Computed values

Within DFT (PBEsol), SnGeSeTe [R3m] is found to have a mean atomic volume of 26.4 Å^3/atom.
3R-WSe₂ [R3m] was studied in r2SCAN+D3(BJ), where its mean atomic volume equals 20.6 Å^3/atom. In experiments on WSe2 (P63/mmc), the volume is 20.26 Å³/atom (diffraction).